Calculated properties

At the evGW0 level, orthorhombic ClPZn$_2$ [No. 33] shows a calculated energy gap of 3.6 eV. According to r2SCAN meta-GGA, rhombohedral Be$_4$Se$_5$Zn [No. 160] has a calculated energy gap of 2.6 eV. According to r2SCAN+rVV10, monoclinic Cl$_2$HNa [No. 12] has a calculated energy gap of 6.2 eV. According to HSE06 hybrid DFT, orthorhombic CaNaSb [No. 62] has a calculated energy gap of 1.7 eV. According to DD-r2SCANH with spin-orbit coupling, tetragonal AgGaGeSe$_4$ [No. 82] has a calculated energy gap of 1.4 eV. When Ag0.5Ga0.5Ge0.5Se2 (alloy, I-42d) is measured, the band gap is 1.86 eV. According to HSE06 hybrid DFT, K2ZnO2 [Ibam] has a calculated energy gap of 3.6 eV. At the HSE06 hybrid DFT level, orthorhombic ordered AlSb$_{0.2}$As$_{0.8}$ [No. 44] shows a calculated energy gap of 1.5 eV. At the DD-r2SCANH with spin-orbit coupling level, hexagonal CaN$_2$Sn [No. 194] shows a calculated energy gap of 3.0 eV. In the lab, CaN2Sn (R-3m) shows a band gap of 2.3 eV (UV-vis diffuse reflectance). According to HSE06 hybrid DFT, orthorhombic Bi$_2$O$_6$Te [No. 64] has a calculated energy gap of 2.9 eV. According to HSE06 hybrid DFT, trigonal Rh$_2$Sb$_2$SnTh$_3$ [No. 156] has a calculated energy gap of 0.2 eV. At the PBE0 level, t-LaNbO$_4$ shows a calculated energy gap of 6.6 eV. As measured, LaNbO4 (monoclinic fergusonite, C2/c) has a band gap of 4.35 eV (powder, UV-vis diffuse reflectance). At the r2SCAN+rVV10 level, rhombohedral F$_6$GePb [No. 148] shows a calculated energy gap of 6.2 eV. According to HSE06 hybrid DFT, trigonal Mg$_2$N$_2$Sr [No. 164] has a calculated energy gap of 3.0 eV. At the r2SCAN+rVV10 level, tetragonal PoTe [No. 123] shows a calculated energy gap of 0.0 eV. At the HSE06 hybrid DFT level, trigonal S$_6$Ti$_2$Zr [No. 162] shows a calculated energy gap of 1.1 eV. According to HSE06 hybrid DFT, tetragonal CaMgSi [No. 129] has a calculated energy gap of 0.5 eV. Experimentally, CaMgSi (Pnma) has a band gap of 0.26 eV (photoemission). At the HSE06+D3 level, chalcopyrite-type P$_2$SiZn shows a calculated energy gap of 1.9 eV. Measurements on it find a band gap of 2.07 eV (experimental pseudodirect gap quoted from Landolt-Börnstein). At the HSE06 hybrid DFT level, NdZnSbO [P4/nmm] (remark: 4f levels left out) shows a calculated energy gap of 0.8 eV. At the HSE06 hybrid DFT level, tetragonal BaLi$_2$Te$_4$Ti [No. 121] shows a calculated energy gap of 1.7 eV. At the r2SCAN meta-GGA level, Sm2SiO4Te [P21/c] (remark: 4f levels left out) shows a calculated energy gap of 2.1 eV. According to G0W0 with spin-orbit coupling, orthorhombic GaH$_4$Li [No. 63] has a calculated energy gap of 7.1 eV. According to HSE06 hybrid DFT, monoclinic F$_{12}$Hg$_3$K$_2$Sn$_2$ [No. 12] has a calculated energy gap of 3.3 eV. According to HSE06+D3, chalcopyrite AgInSe$_2$ has a calculated energy gap of 1.0 eV. In the lab, it shows a band gap of 1.24 eV (chalcopyrite, 300 K). At the HSE06 hybrid DFT level, rhombohedral COSc$_2$ [No. 166] shows a calculated energy gap of 2.0 eV.